r2SCAN+U gives tetragonal ordered W0.5Mo0.5F3 [P4/mmm, No. 123] a volume of 17.5 Å³/atom.
GGA-PBE predicts that triclinic Mn2Li11O7 [P1, No. 1] has a volume of 9.8 Å³/atom.
r²SCAN gives hexagonal CuPtSc [P-62m, No. 189] a volume of 16.6 Å³/atom.
r2SCAN+rVV10 predicts that YInSe2 [R-3m] has a volume of 28.0 Å³/atom.
r²SCAN predicts that monoclinic Al5FeGd3 [C2/m, No. 12] has a volume of 20.0 Å³/atom.
r2SCANh predicts that orthorhombic LiAsO3 [Fddd, No. 70] has a volume of 9.4 Å³/atom. In the lab, LiAsO3 (R-3) shows a volume of 9.48 Å³/atom (diffraction).
r2SCAN+U gives rhombohedral Fe2CuO4 [R3m, No. 160] a volume of 10.6 Å³/atom.
HSE06+D3 gives BiSBr [Pnma] a volume of 25.8 Å³/atom. Measurements on BiSBr (Pnma) find a volume of 26.00 Å³/atom (diffraction).
GGA-PBE gives monoclinic CrBO3 [C2/c, No. 15] a volume of 8.8 Å³/atom. In the lab, CrBO3 (R-3c) shows a volume of 8.59 Å³/atom (diffraction).
r²SCAN gives tetragonal FeBaH8 [I-4m2, No. 119] (no spin) a volume of 9.3 Å³/atom.
r2SCAN+rVV10 predicts that tetragonal HgSrCl4 [I4_1/a, No. 88] has a volume of 27.1 Å³/atom.
r²SCAN predicts that triclinic Ni2CuO4 [P-1, No. 2] has a volume of 10.1 Å³/atom.
r²SCAN gives FrLiMgI4 [Ama2] a volume of 47.3 Å³/atom.
r2SCAN+D4 predicts that trigonal Ge2Sb2Te5 has a volume of 30.0 Å³/atom.
r²SCAN gives monoclinic Cr2GaRbO8 [C2/m, No. 12] a volume of 15.6 Å³/atom.
GGA-PBE gives GeAs2O5 [I-4] a volume of 25.4 Å³/atom.
r2SCAN+U predicts that LaYNiO4 [Cmc21] has a volume of 13.0 Å³/atom.
r2SCAN+rVV10 predicts that hexagonal In2ZnS4 [P-3m1, No. 164] has a volume of 23.1 Å³/atom. Measurements on it find a volume of 22.63 Å³/atom (diffraction).
r2SCAN+D4 predicts that rhombohedral Bi2Ge3Te6 [R3m, No. 160] has a volume of 31.0 Å³/atom. Measurements on Bi2Ge3Te6 (R3m) find a volume of 28.37 Å³/atom (diffraction).
r2SCAN+U gives Mn3CrO6 [Ibca] a volume of 10.4 Å³/atom.
r2SCAN+rVV10 predicts that rhombohedral ZrMnTe3 [R-3, No. 148] has a volume of 28.7 Å³/atom.
r²SCAN gives tetragonal SnInNi4Mn2 [P4mm, No. 99] a volume of 13.8 Å³/atom.
r²SCAN predicts that tetragonal LuLiO2 [I4_1/amd, No. 141] has a volume of 11.9 Å³/atom.
HSE predicts that monoclinic AgLu17Sr6O32 [Pm, No. 6] has a volume of 13.8 Å³/atom.
r²SCAN gives CrN [Pm-3n] a volume of 13.2 Å³/atom. In experiments on CrN (Fm-3m), the volume is 8.92 Å³/atom (diffraction).
r2SCAN+rVV10 gives Rb2AsTe2 [P-1] a volume of 42.7 Å³/atom.
GGA-PBE gives HfV2H4 [I41/a] a volume of 8.2 Å³/atom.
r²SCAN predicts that Rh2InPb2 [P63/mmc] has a volume of 22.3 Å³/atom.
GGA-PBE predicts that orthorhombic MnCs2Se2 [Ibam, No. 72] has a volume of 37.2 Å³/atom. In experiments on it, the volume is 36.33 Å³/atom (diffraction).
r2SCAN+D4 predicts that rhombohedral ordered GeTe0.5Se0.5 [R3m, No. 160] has a volume of 25.5 Å³/atom.
r²SCAN predicts that CaVN2 [P21/m] has a volume of 12.5 Å³/atom.
r2SCAN+rVV10 predicts that tetragonal Bi4Cd3MgK2 [P-4m2, No. 115] has a volume of 31.6 Å³/atom.